Simulation summary

* In2GaAsBi2 in P3m1, #156, 2 GPa: PW91 calculated band gap 0.00 eV
* AuCu9Ga2 in P3m1, #156, (0001)-plane biaxial strain: -1.6%: GGA-PBE density of states within about 0.4 eV of the Fermi level 0.320 states/eV per atom, mean in-plane stress, positive in tension -3.194 GPa
* Ge7C in C2/m, #12, (001)-plane biaxial strain: +0.75%: GGA-PBEsol calculated band gap 0.00 eV
* WMo in Cmmm, #65, +1.5% axial strain in the [001] direction: GGA-PBEsol longest distance from W to its first shell of neighbours 2.750 Å, mean transverse strain -0.446 %
* NbMoN2 in P-3m1, #164, -1.5% axial strain in the [0001] direction: r²SCAN lattice constant a 2.901 Å, lattice constant c 5.667 Å, density 8.719 g/cm³, mean distance to the nearest neighbour 2.186 Å, shortest distance from Nb to its first shell of neighbours 2.210 Å, longest distance from Nb to its first shell of neighbours 2.210 Å
* ThSbTe in P4/nmm, #129: r2SCAN+SOC volume 30.3 Å³ per atom
* Pb4HfZrSn2O12 in Amm2, #38, (100)-plane biaxial strain: +0.5%: GGA-PBEsol longest distance from O to its first shell of neighbours 2.226 Å, strain normal to the (100) plane -0.310 %
* orthorhombic zinc germanium nitride: GGA-PBEsol volume 11.3 Å³ per atom; vs experiment: volume 11.40 Å³/atom (diffraction)
* Ni3Fe in R-3m, +3% biaxial strain in the (0001) plane, other dimensions held: GGA-PBE magnetic moment 1.13 μB per atom; vs experiment: unstrained Ni3Fe (Cu3Au type, Pm-3m): saturation moment per atom 1.2 μB (0 K, ordered state)
* TiTaO4 in I-4m2, #119, -2% axial strain in the [100] direction: revPBE magnetic moment 0.13 μB per atom
* PtHgPb in Imma, #74, same cell size and shape as PtAlPb: LDA density of states within about 0.2 eV of the Fermi level 0.421 states/eV per atom
* NiZnTe2 in R3m: MACE-MPA-0 (machine-learned potential) lowest optical phonon at the zone centre (negative if imaginary) 48.00 cm⁻¹
* Mg2GeSnO6 in Cc, #9, +1.5% biaxial strain parallel to (100), zero out-of-plane strain: r²SCAN mean distance to the nearest neighbour 1.876 Å, shortest distance from Ge to its first shell of neighbours 1.746 Å, longest distance from Ge to its first shell of neighbours 1.807 Å
* Sr2ZrPbO6 in P4/mmm, #123: MACE-MPA-0 (machine-learned potential) formation energy -2.56 eV per atom
* HfPtS2Se2 in P2/m, #10: r2SCAN+rVV10 lowest optical phonon at the zone centre (negative if imaginary) -74.42 cm⁻¹
* TaW4Ti3 in Cmmm: r²SCAN volume 16.4 Å³ per atom